Computed values

Calculations on orthorhombic Ag₁₂AuCu (space group Cmmm, No. 65) (uniaxially strained by -1% along [100]) with EAM (force field) yield a strain energy E_s of 0.262 meV/atom and a stress along the uniaxial loading direction (positive for tension) of -0.499 GPa.
With PET-OMat-S (machine-learned potential), we obtain for tetragonal As₂CdGe (space group P4̄m2, No. 115) an elastic stiffness constant C44 of 32.36 GPa, a Voigt-Reuss-Hill Poisson ratio ν_VRH of 0.319, a polycrystalline longitudinal sound velocity of 3.834 km s⁻¹, an isotropic aggregate V_S of 1.978 km s⁻¹ and a θ_D^el of 220.8 K. Experimentally, As2CdGe (I-42d) has a Poisson's ratio of 0.315, a longitudinal speed of sound of 3.78 km/s and a Debye temperature of 253 K (single crystal).
Calculations on monoclinic Cd₈S₃SeTe₄ (space group C2, No. 5) with HSE06 yield an electron effective mass of 0.12 m0.
With HSE06, we obtain for triclinic CsGeS₅Ta (space group P1̄, No. 2) ((001)-plane biaxial strain: +3.6%, cell clamped out of plane) a calculated bandgap of 2.0 eV. In the lab, unstrained CsGeS5Ta (triclinic) shows a band gap of 1.99 eV.
Calculations on tetragonal HfIn₂Zn₁₂Zr (space group I4/mmm, No. 139) with PBEsol yield a volume per atom of 16 A^3/atom.
Calculations on tetragonal FeO₆Pb₂Ta (space group P4/mmm, No. 123) ((110)-plane biaxial strain: -1.2%) with HSE06 (remark: not the ground state) yield a highest spin moment of any atom of 4.257 μB. Experiment gives unstrained FeO6Pb2Ta (alloy, R3m) an ordered moment of 3.08 μB (for Fe, 10 K, neutron powder diffraction).
Calculations on orthorhombic Ag₂CdCsF₅ (space group Immm, No. 71) with PET-MAD-S 1.6 (machine-learned potential) yield an enthalpy of formation of -2.0 eV atom⁻¹.
Calculations on tetragonal Al₄As₃GaN₂ (space group I4̄m2, No. 119) with HSE06 yield a crystal density of 4.179 g/cm^3, a mean nearest-neighbour distance of 2.212 Å, a unit-cell parameter a of 3.692 Å, a length of lattice vector c of 25.09 Å and an average of the 4 shortest interatomic distances from the N site of 2.040 Å.
With HSE06, we obtain for trigonal Ba₃Fe₂Se₉Sr (space group P3m1, No. 156) (external pressure of 6 GPa) (remark: not the ground state; doubtful: the cell's symmetry or starting geometry may have kept it from a lower structure) a volume per atom of 25 A^3/atom.
With r2SCAN-L, we obtain for tetragonal AsCdPPd₅Y (space group P4mm, No. 99) a calculated bandgap of 0.0 eV.
With rev-vdW-DF2, we obtain for orthorhombic Cl₂O₂S (space group Fdd2, No. 43) (external pressure of 4 GPa) (remark: doubtful: it relaxed to a cell whose proportions differ from the given one's by over 8%) a volume per atom of 17 A^3/atom.
Calculations on monoclinic PtSe₆SnV (space group Cm, No. 8) (spin-polarized, FM) with r2SCAN+D3(BJ) yield a net magnetic moment μ of 0.2 Bohr magnetons per atom.
With r2SCAN+rVV10, we obtain for Hf2Ni2AlAs (space group I-42d) (+1% uniaxial strain along [001]) (remark: doubtful) an electron effective mass of 0.53 m0.
With HSE06, we obtain for tetragonal Al₆MnSr (space group P4/mmm, No. 123) (remark: doubtful) a volume per atom of 20 A^3/atom.
With PBEsol, we obtain for CoFe8Pt3 (space group P2/m) a net magnetic moment μ of 1.9 Bohr magnetons per atom.
With PBEsol, we obtain for tetragonal AlHf₅Zn₂ (space group I4/mmm, No. 139) (remark: without LO-TO splitting) a highest-frequency Γ mode without LO–TO splitting of 260 cm⁻¹.